{"compound": "Nb3MoS8", "space_group": "R3m", "method": "PBE+D3(BJ)", "volume [Å³/atom]": 18.0}
{"compound": "Sn2Si3C4Ge", "space_group": "Cm", "system": "V_C^0 center (site 2 of 4), 30-site supercell", "method": "DFT (PBEsol)", "electronic DOS in a window of about ±0.4 eV centered on the Fermi energy [states/eV per atom]": 0.239}
{"compound": "rock-salt HfC", "space_group": "Fm-3m", "system": "C_i^0 center, C-rich limit, 32-atom supercell", "method": "DFT (PBEsol)", "formation enthalpy [eV]": 3.90}
{"compound": "In2Al2As3Sb", "space_group": "R3m", "system": "V_Sb^0 center, 32-site supercell", "method": "DFT (PBE)", "remark": "doubtful", "net μ_spin per cell [Bohr magnetons]": 0.440, "largest atomic spin magnetic moment [Bohr magnetons]": 0.090}
{"compound": "Al2PAs", "space_group": "R3m", "system": "(11-20) surface, 11.9 Å film", "method": "DFT (r2SCAN)", "E_vac − E_CBM [eV]": 4.33}
{"compound": "In3NP2", "space_group": "Pm", "system": "O_N center (site 2 of 2), sublattice concentration 1/4", "method": "MACE-MPA-0+D3(BJ) (machine-learned potential)", "substitution energy [eV]": -2.49}
{"compound": "IrCu", "space_group": "P-6m2", "method": "DFT (PBEsol)", "electronic DOS in a window of about ±0.2 eV centered on the Fermi energy [states/eV per atom]": 1.190, "avg. Fermi velocity vF [10⁵ m/s]": 3.002, "polycrystalline shear modulus in the Voigt-Reuss-Hill approximation [GPa]": 95.69, "Young's modulus E in the Hill approximation [GPa]": 256.4, "C11 [GPa]": 468.7, "C12 [GPa]": 227.4}
{"compound": "Bi3SbTe6", "space_group": "Cm", "system": "2D form, 2L", "method": "r2SCAN+rVV10", "remark": "doubtful", "IP [eV]": 5.15}
{"compound": "Ba2Pd4Bi3As", "space_group": "I4mm", "method": "DFT (PBEsol)", "volume [Å³/atom]": 25.5}
{"compound": "TiPbS2Se2", "space_group": "P3m1", "system": "vanadium substitutional on lead, sublattice concentration 1/4", "method": "DFT (LDA)", "electronic DOS in a window of about ±0.4 eV centered on the Fermi energy [states/eV per atom]": 0.466}
{"compound": "InCu7O4", "space_group": "P2/m", "system": "N_O center (4-fold site), sublattice concentration 1/8", "method": "DFT (PBEsol)", "substitution energy [eV]": 1.91}
{"compound": "AlGa3P4", "space_group": "P-43m", "method": "WC", "remark": "doubtful: it includes the strain energy of another functional's geometry", "energy of mixing ΔE_mix (reference states: AlP and GaP, both in space group F-43m) [meV atom⁻¹]": 2.920}
{"compound": "Cu3Al2", "space_group": "C2/m", "lab value": "Cu3Al2 (phase not stated): formation enthalpy = -26.2 kcal/mol (298 K)", "method": "DFT (LDA)", "remark": "doubtful: it includes the strain energy of another functional's geometry", "formation energy [eV atom⁻¹]": -0.19}
{"compound": "Pb5S4Se", "space_group": "C2/m", "system": "(100) slab, film thickness 12.3 Å", "method": "DFT (PBE)", "surface energy σ [J m-2]": 0.35}
{"compound": "NaBi", "space_group": "P4/mmm", "system": "(101) surface, 8.5 Å film", "method": "LDA+SOC", "electronic DOS in a window of about ±0.2 eV centered on the Fermi energy [states/eV per atom]": 0.398}
{"compound": "Ga4P2SbAs", "space_group": "I-4", "method": "SevenNet-l3i5 (machine-learned potential)", "B0 [GPa]": 62}
{"compound": "α-GeSe", "space_group": "Pnma", "lab value": "volume = 22.57 Å³/atom (diffraction)", "method": "rev-vdW-DF2", "volume [Å³/atom]": 23.6}
{"compound": "Th2O2SeS", "space_group": "P4mm", "method": "HSE03", "calculated band-gap energy [eV]": 1.63}
{"compound": "In3PAs2", "space_group": "P3m1", "lab value": "In3PAs2 (alloy, F-43m): band gap = 0.7 eV (0 K, transmission edge and photoluminescence)", "method": "HSEsol", "calculated min. direct gap [eV]": 0.636}
{"compound": "Nb2Rh5Cu2Al5", "space_group": "P4mm", "method": "DFT (r2SCAN)", "electronic DOS in a window of about ±0.4 eV centered on the Fermi energy [states/eV per atom]": 0.415}
{"compound": "Sb", "system": "slab cut parallel to the (0001) plane, roughly 15 Å in thickness, outermost Sb sites occupied by As", "method": "DFT (PBEsol)", "work function [eV]": 4.91}
{"compound": "Na3Sc3Ag6AsP5", "space_group": "P3", "method": "DFT (PBE)", "energy of mixing ΔE_mix (reference states: NaScAg2As2 and NaScAg2P2, both in space group P-62m) [meV atom⁻¹]": 3.007}
{"compound": "HfWN2", "space_group": "P3", "system": "V_Hf^0 center (6-fold site), 36-atom cell, chemical potentials of the pure elements", "method": "DFT (PBE)", "formation enthalpy [eV]": 4.22}
{"compound": "CoSi2", "space_group": "R-3m", "system": "ε_biaxial = -2.25%, strain plane (111)", "method": "DFT (LDA)", "electronic DOS in a window of about ±0.4 eV centered on the Fermi energy [states/eV per atom]": 0.341}